| compound | symmetry | case | method | remark | result | experiment |
|---|---|---|---|---|---|---|
| rutile SnO2 | P42/mnm | - | vdW-DF | - | average volume per atom 13.4 Å3/atom | volume = 11.97 Å³/atom (diffraction) |
| monoclinic PtPdTe4 | P2/m, no. 10 | - | PET-MAD-S 1.6 (machine-learned potential) | without LO-TO splitting | maximum zone-center phonon frequency (no LO-TO splitting) 179 cm^-1 | - |
| MgZn3O4 | Pmm2 | - | rigid-ion Morse (force field) | - | lowest optical phonon frequency at Γ (imaginary shown as negative) 97.31 cm^-1 | - |
| PdNi3Sn2Si2 | Pm | -1.5% biaxial strain in the (001) plane | GGA-PBEsol | - | computed band gap 0.00 eV | - |